Within rev-vdW-DF2, Te2As2S (space group R-3m) (at 2 GPa) is found to have a lattice constant a of 3.891 Å, a lattice constant c of 27.92 Å, a density of 5.949 g/cm³, a mean distance to the nearest neighbour of 2.750 Å, a shortest distance from As to its first shell of neighbours of 2.723 Å and a longest distance from As to its first shell of neighbours of 2.790 Å.
L21 ZrPd₂In was studied in r²SCAN, where its lattice constant a equals 6.581 Å, its density equals 9.764 g/cm³ and its mean distance to the nearest neighbour equals 2.849 Å. Experimentally, it has a = 6.553 Å (polycrystal, powder X-ray diffraction).
Within r²SCAN, hexagonal TiPtAl (space group P6₃/mmc, #194) is found to have a lattice constant a of 4.407 Å, a lattice constant c of 5.441 Å, a density of 9.796 g/cm³ and a mean distance to the nearest neighbour of 2.603 Å. When TiPtAl (P63/mmc) is measured, a = 4.393, c = 5.484 Å (single crystal, single-crystal X-ray diffraction).
tetragonal Ba₂Lu₂O₅ (space group P4/mmm, #123) ((001)-plane biaxial strain: +1.5%) was studied in r²SCAN, where its lattice constant a equals 4.372 Å, its lattice constant c equals 8.224 Å, its density equals 7.444 g/cm³, its mean distance to the nearest neighbour equals 2.317 Å, its shortest distance from Ba to its first shell of neighbours equals 2.809 Å and its longest distance from Ba to its first shell of neighbours equals 3.208 Å.